Simulation summary

Crystal & Symmetry & Method & Result & measured \\
\hline
monoclinic Tl$_2$CO$_3$ & C2/m & HSE06 & theoretical band gap 3.6 eV & - \\
orthorhombic YCu$_3$Ga$_2$ & Cmmm & r²SCAN & unscreened Drude plasma energy 5.88 eV; minimum unscreened ħω_p over polarizations 5.69 eV; lowest volume plasmon energy E$_p$ 14.53 eV; localised surface plasmon Q factor (−ε$_1$/ε$_2$) for 633 nm light 0.08; fraction of incident sunlight absorbed by an opaque specimen 39 %; fraction of daylight transmitted by a 10-nm-thick film 29 % & - \\
tetragonal ScRh$_4$Zn$_8$ & I4/mmm & r²SCAN & reflectivity at 450 nm 47 %; reflectivity at 550 nm 44 %; reflectivity at 633 nm 48 %; reflectivity at 650 nm 51 % & - \\
tetragonal La$_2$Cu$_4$Ge$_3$As & P4mm & r²SCAN & resistivity–mean free path product along the worst axis 76.2 ×10⁻¹⁶ Ω m² & - \\
monoclinic Ca$_5$Zn$_2$Bi$_5$ & C2/m & r2SCAN+rVV10 & Fermi-level DOS projected onto Ca 3d orbitals (per eV per Ca atom) 0.28; Fermi-level DOS projected onto Zn 3d orbitals (per eV per Zn atom) 0.005; Fermi-level DOS projected onto Bi 6s orbitals (per eV per Bi atom) 0.039; Fermi-level DOS projected onto Bi 6p orbitals (per eV per Bi atom) 0.34 & - \\
CaAu4In & Cmcm & r²SCAN & theoretical band gap 0.0 eV & - \\
Ca3Ag2Zn2Sb4 & P-3m1 & HSE06 & theoretical band gap including spin-orbit coupling 0.00 eV & - \\
MgMn3Te4 & P-4m2 & r2SCAN+rVV10 & bulk elastic modulus 41 GPa & - \\
rhombohedral UBa3KS6 & R-3c & r2SCAN+rVV10 shifted to the HSE06 gap & RI (long-wavelength limit) 2.20; ε$_∞$ 4.85; refractive index at 589 nm 2.32; birefringence Δn at long wavelengths 0.040; birefringence at 589 nm 0.049; direct absorption edge (α = 1 μm⁻¹) 3.22 eV & - \\
CaRu2CP & Cmcm & r²SCAN & average volume per atom 15 A^3/atom & - \\
monoclinic TlGaP$_2$S$_7$ & C2 & r2SCAN shifted to the HSE06 gap & refractive index (589 nm, nearly ⊥ ab plane) 2.42; refractive index n$_b$ at 589 nm 2.52; refractive index at 589 nm in a direction 4° from the a axis 2.60 & - \\
monoclinic CsAg$_2$BrCl$_2$ & P2$_1$/m & r2SCAN+rVV10 shifted to the HSE06 gap & RI (long-wavelength limit) 1.87; ε$_∞$ 3.51; refractive index at 589 nm 1.92; birefringence Δn at long wavelengths 0.022; birefringence at 589 nm 0.032; Abbe number 23 & - \\
orthorhombic Y$_2$Ru$_3$Sn$_5$ & Ibam & r²SCAN & interband part of Im ε(ω) at a photon energy of 0.5 eV 33; interband part of Im ε(ω) at a photon energy of 0.75 eV 31; interband part of Im ε(ω) at a photon energy of 1 eV 22; interband part of Im ε(ω) at a photon energy of 1.25 eV 19; interband part of Im ε(ω) at a photon energy of 1.5 eV 16; interband part of Im ε(ω) at a photon energy of 2 eV 19 & - \\
tetragonal FePt$_3$ & I4/mmm & r²SCAN & volume magnetization μ$_{0M}$ 0.85 T; spin polarization at E$_F$ -25 % & Fe0.25Pt0.75 (alloy, Fm-3m): saturation moment per atom = 0.94 μB (4.2 K, magnetization) \\
tetragonal MgMnGaO$_4$ & P4$_1$22 & r2SCAN+U & electron band mass 3.10 m₀ & - \\
triclinic Ti$_6$Ni$_5$Ga & P$\bar{1}$ & r²SCAN & average volume per atom 14 A^3/atom & - \\
triclinic NH$_4$Zn$_4$(NH$_3$)(PO$_4$)$_3$ & P$\bar{1}$ & r²SCAN & bulk elastic modulus 36 GPa & - \\
cubic AuY3N & Pm-3m & r²SCAN & unscreened Drude plasma energy 2.64 eV; lowest volume plasmon energy E$_p$ 7.80 eV; fraction of incident sunlight absorbed by an opaque specimen 55 %; fraction of daylight transmitted by a 10-nm-thick film 31 %; absorptive part ε$_2$ of the interband dielectric function averaged from 800 to 2500 nm 18 & - \\
orthorhombic FrGdZnSe$_3$ & Cmcm & r2SCAN+rVV10 & occupied Se 4p band center relative to the valence band maximum -1.67 eV & - \\
monoclinic InRbCs2Cl4 & P2/m & r2SCAN+rVV10 shifted to the HSE06 gap & RI (long-wavelength limit) 1.72; ε$_∞$ 2.95; refractive index at 589 nm 1.76; birefringence Δn at long wavelengths 0.004; birefringence at 589 nm 0.004; Abbe number 24 & - \\
orthorhombic HoCoO$_3$ & - & r2SCAN+U & ΔH$_f$ -2.6 eV atom⁻¹ & - \\
monoclinic C$_7$H$_5$N & Pc & r2SCAN+rVV10 & minimum C–H interatomic distance 1.08 Å; nearest-neighbour spacing d(C–C) 1.21 Å; minimum C–N interatomic distance 1.33 Å & - \\
orthorhombic Cr$_2$Pd$_3$Pt$_3$ & Pmmm & r²SCAN & N(E$_F$) with SOC 1.17 per eV per atom & - \\
monoclinic Ba$_3$Pd$_2$Zn$_4$ & C2/m & r²SCAN & minimum Pd–Zn interatomic distance 2.58 Å; minimum Ba–Zn interatomic distance 3.42 Å; minimum Ba–Pd interatomic distance 3.45 Å & - \\